With HSE06, we obtain for an aluminum-on-gallium substitution (site 2 of 3) in Ga2InAs3 (space group P-4m2) (1/8 substitution) a calculated maximum bandgap in the neighbourhood of the Fermi energy of 0.915 eV and a calculated HOMO-LUMO gap of 0.915 eV.
As measured, NiTi (P21/m) has a volume of 13.68 Å³/atom (diffraction). With PBEsol, we obtain for NiTi (space group P4/nmm) a volume per atom of 13.1 A^3/atom.